| Compound | Space group | System | Method | Remark | Result | measured |
|---|---|---|---|---|---|---|
| LaNiC₂ | Amm2 | - | HSEsol | - | volume per atom 13 A^3/atom | - |
| Na3As-type Na₃Sb | - | - | DFT-HSE06 | - | volume per atom 29 A^3/atom | volume = 29.48 Å³/atom (diffraction) |
| scheelite-type SrMoO4 | I41/a | - | r2SCAN0 | of the electrons alone, at long wavelengths | refractive index 1.80; optical anisotropy Δn 0.00102 | refractive index = 1.94 (scheelite, single crystal) |
| hexagonal LaBr₃ | P6₃/m | - | r2SCAN0 | - | calculated band gap Eg 5.7 eV | optical gap = 5.4 eV (10 K, synchrotron luminescence excitation spectra) |
| orthorhombic LaInO3 | Pnma | - | r2SCANh | - | calculated minimum vertical gap between the valence and conduction bands 4.33 eV | - |
| chalcopyrite ZnGeP₂ | I4̄2d | - | LAK | - | a-axis length 5.525 Å; lattice constant c 10.861 Å | a = 5.465, c = 10.708 Å (chalcopyrite, single crystal) |
| scheelite-type PbWO₄ | I4₁/a | r2SCAN-optimized structure | RPA | - | cohesive energy per atom 5.54 eV per atom | - |
| fcc Ca | Fm-3m | - | vdW-DF3-opt2 | - | a-axis length 5.440 Å | a = 5.56 Å (fcc, X-ray diffraction) |
| marcasite CrSb₂ | - | - | vdW-DF-cx | in its own antiferromagnetic order | magnetic moment per atom 0.0 μB per atom | CrSb2 (I4/mcm): saturation moment per atom = 0.4 μB (saturation moment) |
| quartz-type GeO₂ | - | - | LAK | - | volume per atom 14 A^3/atom | volume = 13.53 Å³/atom (diffraction) |
| Th₂S₃ | Pnma | - | optB88-vdW | - | magnetic moment per atom 0.0 μB per atom | - |
| C15 ScCo₂ | - | - | DFT-r2SCAN | - | magnetic moment per atom 0.7 μB per atom | - |
| rock-salt NaCl | Fm-3m | - | DFT (LDA) | of the electrons alone, at long wavelengths | refractive index 1.63; optical anisotropy Δn 0.000 | refractive index = 1.5 (at 2500 nm) |
| gamma-CsPbI₃ | Pnma | - | revTPSS | - | formation energy from the elements -1.1 eV per atom | formation enthalpy = -538.9 kJ/mol (solution calorimetry in DMSO) |
| A15 Cr₃Si | - | - | BLYP | - | spin magnetic moment μS on the chromium atom 0.00 Bohr magnetons | - |
| Cu6Sn5 | C2/c | - | vdW-DF3-opt2 | - | stiffness matrix element C33 130 GPa; stiffness matrix element C44 30.4 GPa; stiffness matrix element C66 36.3 GPa | - |
| α-CsCl | Pm3̄m | - | DFT-r2SCAN | - | calculated band gap Eg 5.9 eV | band gap = 8.3 eV |
| zinc-blende CdSe | - | - | optB86b-vdW | - | formation energy from the elements -0.6 eV per atom | CdSe (α, P63mc): formation enthalpy = -143.1 kJ/mol (298.15 K, selected value from second and third law evaluations, vapour pressure and EMF) |
| K₂AgIn₃Se₆ | C2/c | r2SCAN+rVV10 optimized structure | HSE06 with spin-orbit coupling | - | calculated band gap Eg 2.0 eV | - |
| ZnAl₂O₄ spinel | - | - | AM05 | - | calculated band gap Eg 4.1 eV | - |
| spinel ZnFe2O4 | Fd-3m | - | revPBE+D3 | - | volume per atom 11 A^3/atom | volume = 10.74 Å³/atom (diffraction) |
| Sr(NO₃)₂ | Pa3̄ | - | r2SCAN+rVV10 | - | a-axis length 7.698 Å | a = 7.83 Å (G2_1 type, cubic) |
| K3Cr2P3S12 | P21/c | - | PBE0 | it relaxed far from the starting structure | a-axis length 10.023 Å; cell parameter along the b axis 12.757 Å; lattice constant c 19.471 Å; angle β between lattice vectors a and c 113.56 degrees | - |
| dolomite CaMg(CO₃)₂ | - | - | DFT-PBE | - | ion-clamped dielectric constant 2.75 | - |
| C15 SmRh₂ | - | - | PBE+D3 | - | a-axis length 7.526 Å | a = 7.537 Å (powder X-ray diffraction at room temperature) |
| Rb₅Li₆B₁₁O₂₂ | C2 | r2SCAN-optimized structure | r2SCAN with independent particles and HSE06's gap, where absorption reaches 1 per μm | by direct transitions alone, 0.95 eV above the indirect gap | calculated optical bandgap 7.04 eV | - |
| AuCu3-type TmIn₃ | - | - | r2SCAN+D4 | - | volume per atom 24 A^3/atom | volume = 23.53 Å³/atom (diffraction) |
| Zn₂In₂S₅ | R3m | - | r2SCAN0 | - | calculated minimum vertical gap between the valence and conduction bands 1.66 eV | band gap = 2.62 eV (IIIa, 300 K, direct, E perpendicular to c, reflection) |
| CdTe | - | r2SCAN+rVV10 optimized structure | G₀W₀@PBE | - | calculated band gap Eg 1.5 eV | band gap = 1.5 eV (zinc blende) |
| α-Co | P6₃/mmc | - | optB88-vdW | - | stiffness matrix element C33 413 GPa; stiffness matrix element C44 95.5 GPa; stiffness matrix element C66 97.3 GPa | C33 = 358 GPa (hcp, single crystal), C44 = 75.33 GPa (α (hcp), single crystal, 298 K, adiabatic), C66 = 71 GPa (hexagonal, single crystal) |
| vacancy-ordered double perovskite Rb2SnBr6 | Fm-3m | - | PBE+D3 | - | volume per atom 34 A^3/atom | - |
| Nb₅Ga₃ | I4/mcm | - | rev-vdW-DF2 | - | formation energy from the elements -0.3 eV per atom | formation enthalpy = -212 kJ/mol (give or take 0.018, by direct synthesis calorimetry) |